Formula	Space group	Method	Result	experimental value
NaLi2P	Fm-3m	r2SCAN+rVV10, quasi-harmonic to first order	direction-averaged linear expansion coefficient α_L(300 K) computed with the r2SCAN functional 31.8 ppm/°C; mode-averaged Grüneisen parameter at 300 K calculated with the r²SCAN functional 1.61; r2SCAN thermal pressure coefficient at 300 K 3.83 MPa/K	-
9R-Si	R-3m	r2SCAN, quasi-harmonic to first order	direction-averaged linear expansion coefficient α_L(300 K) computed with the r2SCAN functional 2.9 ppm/°C; mean linear CTE (300–1000 K, r2SCAN) 3.9 ppm/°C; mode-averaged Grüneisen parameter at 300 K calculated with the r²SCAN functional 0.51; r2SCAN thermal pressure coefficient at 300 K 0.83 MPa/K; axial thermal expansivity along a at T = 300 K from r²SCAN 2.8 ppm/°C; linear thermal expansion coefficient along the b axis at 300 K (r2SCAN) 2.8 ppm/°C	Si (Fd-3m): linear thermal expansion coefficient 2.6 10⁻⁶/K (300 K); Si (diamond, Fd-3m): Grüneisen parameter 0.44; Si (phase not stated): linear thermal expansion coefficient 2.6 10⁻⁶/K (substrate, simulation input)
terbium metaborate	Ibam	r2SCAN, quasi-harmonic to first order	direction-averaged linear expansion coefficient α_L(300 K) computed with the r2SCAN functional 3.7 ppm/°C; mean linear CTE (300–1000 K, r2SCAN) 5.1 ppm/°C; mode-averaged Grüneisen parameter at 300 K calculated with the r²SCAN functional 0.70; r2SCAN thermal pressure coefficient at 300 K 1.66 MPa/K; axial thermal expansivity along a at T = 300 K from r²SCAN 12.4 ppm/°C; linear thermal expansion coefficient along the b axis at 300 K (r2SCAN) -3.5 ppm/°C	-
Cu4ZnSn	F-43m	r2SCAN, quasi-harmonic to first order	direction-averaged linear expansion coefficient α_L(300 K) computed with the r2SCAN functional 22.5 ppm/°C; mode-averaged Grüneisen parameter at 300 K calculated with the r²SCAN functional 2.84; r2SCAN thermal pressure coefficient at 300 K 8.22 MPa/K	-
Li3Pd2Be13	P-6m2	r2SCAN, quasi-harmonic to first order	direction-averaged linear expansion coefficient α_L(300 K) computed with the r2SCAN functional 13.1 ppm/°C; mean linear CTE (300–1000 K, r2SCAN) 16.4 ppm/°C; mode-averaged Grüneisen parameter at 300 K calculated with the r²SCAN functional 1.29; r2SCAN thermal pressure coefficient at 300 K 3.95 MPa/K	-
LiPN2	I-42d	r2SCAN, quasi-harmonic to first order	direction-averaged linear expansion coefficient α_L(300 K) computed with the r2SCAN functional 7.1 ppm/°C; mean linear CTE (300–1000 K, r2SCAN) 9.8 ppm/°C; mode-averaged Grüneisen parameter at 300 K calculated with the r²SCAN functional 1.17; r2SCAN thermal pressure coefficient at 300 K 2.98 MPa/K	-
BeGa2O4	I-42d	r2SCAN, quasi-harmonic to first order	direction-averaged linear expansion coefficient α_L(300 K) computed with the r2SCAN functional 2.6 ppm/°C; mean linear CTE (300–1000 K, r2SCAN) 4.6 ppm/°C; mode-averaged Grüneisen parameter at 300 K calculated with the r²SCAN functional 0.42; r2SCAN thermal pressure coefficient at 300 K 1.15 MPa/K	-
Ag6ZnSi	P-6m2	r2SCAN, quasi-harmonic to first order	direction-averaged linear expansion coefficient α_L(300 K) computed with the r2SCAN functional 25.4 ppm/°C; mode-averaged Grüneisen parameter at 300 K calculated with the r²SCAN functional 3.10; r2SCAN thermal pressure coefficient at 300 K 7.58 MPa/K	-
YAsO4	P21/c	r2SCAN, quasi-harmonic to first order	direction-averaged linear expansion coefficient α_L(300 K) computed with the r2SCAN functional 6.8 ppm/°C; mean linear CTE (300–1000 K, r2SCAN) 8.0 ppm/°C; mode-averaged Grüneisen parameter at 300 K calculated with the r²SCAN functional 0.98; r2SCAN thermal pressure coefficient at 300 K 2.40 MPa/K	-
Mg4CdS5	R-3m	r2SCAN, quasi-harmonic to first order	direction-averaged linear expansion coefficient α_L(300 K) computed with the r2SCAN functional 16.5 ppm/°C; mean linear CTE (300–1000 K, r2SCAN) 17.5 ppm/°C; mode-averaged Grüneisen parameter at 300 K calculated with the r²SCAN functional 1.86; r2SCAN thermal pressure coefficient at 300 K 3.85 MPa/K	-
2H-LiTaSe2	P63/mmc	r2SCAN+rVV10, quasi-harmonic to first order	direction-averaged linear expansion coefficient α_L(300 K) computed with the r2SCAN functional 13.1 ppm/°C; mode-averaged Grüneisen parameter at 300 K calculated with the r²SCAN functional 1.38; r2SCAN thermal pressure coefficient at 300 K 2.94 MPa/K; axial thermal expansivity along a at T = 300 K from r²SCAN 8.2 ppm/°C; linear thermal expansion coefficient along the b axis at 300 K (r2SCAN) 8.2 ppm/°C; thermal expansion coefficient along the c axis at 300 K calculated with r2SCAN 22.8 ppm/°C	-
Li6BeO4	Pmmn	r2SCAN, quasi-harmonic to first order	direction-averaged linear expansion coefficient α_L(300 K) computed with the r2SCAN functional 17.1 ppm/°C; mode-averaged Grüneisen parameter at 300 K calculated with the r²SCAN functional 1.26; r2SCAN thermal pressure coefficient at 300 K 4.22 MPa/K	-
pyrite-type manganese diselenide	-	r2SCAN, quasi-harmonic to first order	direction-averaged linear expansion coefficient α_L(300 K) computed with the r2SCAN functional 12.5 ppm/°C; mean linear CTE (300–1000 K, r2SCAN) 12.9 ppm/°C; mode-averaged Grüneisen parameter at 300 K calculated with the r²SCAN functional 1.15; r2SCAN thermal pressure coefficient at 300 K 2.08 MPa/K	linear thermal expansion coefficient 20 10⁻⁶/K (pyrite, 346 to 795 K, lattice constant vs temperature)
phosphorus oxynitride	I41/a	r2SCAN, quasi-harmonic to first order	direction-averaged linear expansion coefficient α_L(300 K) computed with the r2SCAN functional 5.0 ppm/°C; mean linear CTE (300–1000 K, r2SCAN) 7.4 ppm/°C; mode-averaged Grüneisen parameter at 300 K calculated with the r²SCAN functional 0.12; r2SCAN thermal pressure coefficient at 300 K 0.17 MPa/K	-
CaPd3O6	Cmmm	r2SCAN, quasi-harmonic to first order	direction-averaged linear expansion coefficient α_L(300 K) computed with the r2SCAN functional 6.4 ppm/°C; mean linear CTE (300–1000 K, r2SCAN) 8.2 ppm/°C; mode-averaged Grüneisen parameter at 300 K calculated with the r²SCAN functional 1.29; r2SCAN thermal pressure coefficient at 300 K 3.41 MPa/K	-
BaCaLa2O2F6	P4mm	r2SCAN, quasi-harmonic to first order	direction-averaged linear expansion coefficient α_L(300 K) computed with the r2SCAN functional 17.1 ppm/°C; mean linear CTE (300–1000 K, r2SCAN) 18.2 ppm/°C; mode-averaged Grüneisen parameter at 300 K calculated with the r²SCAN functional 2.02; r2SCAN thermal pressure coefficient at 300 K 4.55 MPa/K	-
FeAl2N3	I-4m2	r2SCAN, quasi-harmonic to first order	direction-averaged linear expansion coefficient α_L(300 K) computed with the r2SCAN functional 3.1 ppm/°C; mean linear CTE (300–1000 K, r2SCAN) 4.8 ppm/°C; mode-averaged Grüneisen parameter at 300 K calculated with the r²SCAN functional 0.71; r2SCAN thermal pressure coefficient at 300 K 1.79 MPa/K	-
Zr2NbAl	Cmcm	r2SCAN, quasi-harmonic to first order	direction-averaged linear expansion coefficient α_L(300 K) computed with the r2SCAN functional 8.1 ppm/°C; mean linear CTE (300–1000 K, r2SCAN) 8.8 ppm/°C; mode-averaged Grüneisen parameter at 300 K calculated with the r²SCAN functional 1.41; r2SCAN thermal pressure coefficient at 300 K 2.83 MPa/K	-
Al8Si15As9	P-4m2	r2SCAN, quasi-harmonic to first order	direction-averaged linear expansion coefficient α_L(300 K) computed with the r2SCAN functional 3.9 ppm/°C; mean linear CTE (300–1000 K, r2SCAN) 4.8 ppm/°C; mode-averaged Grüneisen parameter at 300 K calculated with the r²SCAN functional 0.58; r2SCAN thermal pressure coefficient at 300 K 0.95 MPa/K	-
Mn2GaCr3Se8	R-3m	r2SCAN, quasi-harmonic to first order	direction-averaged linear expansion coefficient α_L(300 K) computed with the r2SCAN functional 8.7 ppm/°C; mean linear CTE (300–1000 K, r2SCAN) 9.2 ppm/°C; mode-averaged Grüneisen parameter at 300 K calculated with the r²SCAN functional 1.04; r2SCAN thermal pressure coefficient at 300 K 1.85 MPa/K	-
rutile-type chromium dioxide	-	r2SCAN, quasi-harmonic to first order	direction-averaged linear expansion coefficient α_L(300 K) computed with the r2SCAN functional 5.8 ppm/°C; mean linear CTE (300–1000 K, r2SCAN) 7.6 ppm/°C; mode-averaged Grüneisen parameter at 300 K calculated with the r²SCAN functional 1.35; r2SCAN thermal pressure coefficient at 300 K 4.27 MPa/K	linear thermal expansion coefficient 16.2 10⁻⁶/K (in the basal plane, 298 to 563 K)
MgNi	Pm-3m	r2SCAN, quasi-harmonic to first order	direction-averaged linear expansion coefficient α_L(300 K) computed with the r2SCAN functional 15.1 ppm/°C; mean linear CTE (300–1000 K, r2SCAN) 16.0 ppm/°C; mode-averaged Grüneisen parameter at 300 K calculated with the r²SCAN functional 1.53; r2SCAN thermal pressure coefficient at 300 K 4.22 MPa/K	-
Nd2Zn6PbGe2	Amm2	r2SCAN, quasi-harmonic to first order	direction-averaged linear expansion coefficient α_L(300 K) computed with the r2SCAN functional 20.7 ppm/°C; mode-averaged Grüneisen parameter at 300 K calculated with the r²SCAN functional 2.33; r2SCAN thermal pressure coefficient at 300 K 4.73 MPa/K	-
baddeleyite-type tantalum oxynitride	-	r2SCAN, quasi-harmonic to first order	direction-averaged linear expansion coefficient α_L(300 K) computed with the r2SCAN functional 4.5 ppm/°C; mean linear CTE (300–1000 K, r2SCAN) 5.7 ppm/°C; mode-averaged Grüneisen parameter at 300 K calculated with the r²SCAN functional 1.40; r2SCAN thermal pressure coefficient at 300 K 3.85 MPa/K	-
LaNbO4	P2/c	r2SCAN, quasi-harmonic to first order	direction-averaged linear expansion coefficient α_L(300 K) computed with the r2SCAN functional 7.8 ppm/°C; mean linear CTE (300–1000 K, r2SCAN) 8.8 ppm/°C; mode-averaged Grüneisen parameter at 300 K calculated with the r²SCAN functional 1.38; r2SCAN thermal pressure coefficient at 300 K 3.22 MPa/K; axial thermal expansivity along a at T = 300 K from r²SCAN 2.1 ppm/°C; linear thermal expansion coefficient along the b axis at 300 K (r2SCAN) 10.2 ppm/°C	LaNbO4 (C2/c): linear thermal expansion coefficient 14 10⁻⁶/K (298 to 777 K); LaNbO4 (monoclinic fergusonite-type, C2/c): linear thermal expansion coefficient 17.3 10⁻⁶/K (average below the monoclinic-tetragonal transition)
Co2VSb	Fm-3m	r2SCAN, quasi-harmonic to first order	direction-averaged linear expansion coefficient α_L(300 K) computed with the r2SCAN functional 10.3 ppm/°C; mean linear CTE (300–1000 K, r2SCAN) 11.0 ppm/°C; mode-averaged Grüneisen parameter at 300 K calculated with the r²SCAN functional 1.96; r2SCAN thermal pressure coefficient at 300 K 5.70 MPa/K	-
Na5Nd4Ge4O16F	I-4	r2SCAN, quasi-harmonic to first order	direction-averaged linear expansion coefficient α_L(300 K) computed with the r2SCAN functional 13.1 ppm/°C; mean linear CTE (300–1000 K, r2SCAN) 14.3 ppm/°C; mode-averaged Grüneisen parameter at 300 K calculated with the r²SCAN functional 1.48; r2SCAN thermal pressure coefficient at 300 K 3.54 MPa/K	-
MgPt3O6	Cmmm	r2SCAN, quasi-harmonic to first order	direction-averaged linear expansion coefficient α_L(300 K) computed with the r2SCAN functional 5.9 ppm/°C; mean linear CTE (300–1000 K, r2SCAN) 7.4 ppm/°C; mode-averaged Grüneisen parameter at 300 K calculated with the r²SCAN functional 1.36; r2SCAN thermal pressure coefficient at 300 K 3.63 MPa/K	-
Rb3KLi2Fe2F12	Pn-3m	r2SCAN, quasi-harmonic to first order	direction-averaged linear expansion coefficient α_L(300 K) computed with the r2SCAN functional 38.4 ppm/°C; mode-averaged Grüneisen parameter at 300 K calculated with the r²SCAN functional 2.03; r2SCAN thermal pressure coefficient at 300 K 5.45 MPa/K	-
magnesium chromite	Fd-3m	r2SCAN, quasi-harmonic to first order	direction-averaged linear expansion coefficient α_L(300 K) computed with the r2SCAN functional 4.6 ppm/°C; mean linear CTE (300–1000 K, r2SCAN) 6.4 ppm/°C; mode-averaged Grüneisen parameter at 300 K calculated with the r²SCAN functional 0.90; r2SCAN thermal pressure coefficient at 300 K 2.55 MPa/K	linear thermal expansion coefficient 7.9 10⁻⁶/K (298 to 1273 K)
LaSbSiO6	P6322	r2SCAN, quasi-harmonic to first order	direction-averaged linear expansion coefficient α_L(300 K) computed with the r2SCAN functional 4.1 ppm/°C; mean linear CTE (300–1000 K, r2SCAN) 5.4 ppm/°C; mode-averaged Grüneisen parameter at 300 K calculated with the r²SCAN functional 0.84; r2SCAN thermal pressure coefficient at 300 K 1.93 MPa/K	-
stillwellite-type LaSiBO5	P31	r2SCAN, quasi-harmonic to first order	direction-averaged linear expansion coefficient α_L(300 K) computed with the r2SCAN functional 3.7 ppm/°C; mean linear CTE (300–1000 K, r2SCAN) 5.0 ppm/°C; mode-averaged Grüneisen parameter at 300 K calculated with the r²SCAN functional 0.73; r2SCAN thermal pressure coefficient at 300 K 1.62 MPa/K	-